When MnThN2 (P3121) is calculated with DFT (r2SCAN), the largest local moment is 2.96 μB, the saturation magnetization is 0.00 T and the magnetic energy difference ΔE = E_other − E_FM (lowest-energy other order) is -350.9 meV per magnetic atom.
We ran DFT (r2SCAN) on CoGeO3(OH) (Pm) (no spin) and found that its compression modulus is 203 GPa.
When NaTcCl6 (R-3) is calculated with r2SCAN+rVV10, the volume is 23.6 Å^3/atom.
When Hg2SnSe4 (Pc) is calculated with r2SCAN+rVV10, the D_calc is 7.04 g/cm³ and the E_coh is 2.57 eV per atom. In experiments on Hg2SnSe4 (thiogallate (defect chalcopyrite), I-4), the density is 7.03 g/cm³.
When tolbachite (CuCl2) is calculated with hybrid DFT (HSE06), the calculated E_g (direct) is 2.91 eV.
We ran DFT (r2SCAN) on La2InSe4Br (Pbam) and found that its D_calc is 6.15 g/cm³, its E_hull (compound itself excluded from the hull) is 34 meV/atom and its E_coh is 4.51 eV per atom.
We ran DFT (r2SCAN) on rutile-type RhO2 and found that its volume is 10.4 Å^3/atom.
We ran DFT (r2SCAN) on LaOsTcO6 (P312) and found that its calculated VBM–CBM gap is 1.37 eV.
When RbIrF7 (P312) is calculated with DFT (r2SCAN), the net spin moment is 0.00 μ_B/atom.
When K2Pt2In (C2/c) is calculated with DFT (r2SCAN), the volume is 26.9 Å^3/atom.
When double perovskite Cs2AgAsBr6 is calculated with hybrid DFT (HSE06), the calculated E_g (direct) is 2.64 eV.
When low-temperature phase MnBi is calculated with r2SCAN+rVV10, the net spin moment is 1.95 μ_B/atom. In the lab, it shows a saturation moment per atom of 1.98 μB (low-temperature phase).
We ran r2SCAN+U on RbVF4 (P4/mbm) and found that its spin polarisation of the current along its most favourable direction is 0.0 %, its largest altermagnetic band splitting is 0.00 eV, its average altermagnetic spin splitting is 0.000 eV and its altermagnetic (AM) stabilisation energy ΔE = min(E_non-AM) − min(E_AM) is -5.9 meV per magnetic atom.
We ran r2SCAN+U on CaCoF5 (C2/c) and found that its largest altermagnetic band splitting is 0.18 eV, its average altermagnetic spin splitting is 0.026 eV and its altermagnetic (AM) stabilisation energy ΔE = min(E_non-AM) − min(E_AM) is -0.5 meV per magnetic atom.
We ran DFT (r2SCAN) on orthorhombic SnS (Pnma) and found that its volume is 25.6 Å^3/atom. In the lab, it shows a volume of 24.19 Å³/atom (diffraction).
We ran r2SCAN+U on CoFe3O6 (R32) and found that its volume is 9.9 Å^3/atom.